DFT results

Crystal & Space group & Case & Theory & Mean atomic volume [Å^3/atom] & experiment \\
\hline
trigonal HfZrSe$_3$Te & P3m1 & +1% biaxial strain in the (0001) plane & optPBE-vdW & 28.2 & - \\
tetragonal lanthanum orthoniobate & P4/nbm & - & DFT-PBEsol & 13.6 & LaNbO4 (C2/c): volume = 13.85 Å³/atom (diffraction) \\